Computed values

Q: What does DFT-PBE give for Cu3Au-type TiPt3?
A: The volume is 15.3 Å³ per atom.
Experimentally, it has a volume of 14.80 Å³/atom (diffraction).

Q: What does DFT-PBE give for Nd3Co3Bi4 (I-43d)?
A: The volume is 24.2 Å³ per atom.

Task: estimate the DFT-PBE result for Li3CuNi3O8 (R-3m).
Answer: volume 9.2 Å³ per atom

Task: estimate the DFT (LDA) result for Pb3Se2Te (C2/m) (-1% isotropic strain within the (001) plane).
Answer: volume 28.8 Å³ per atom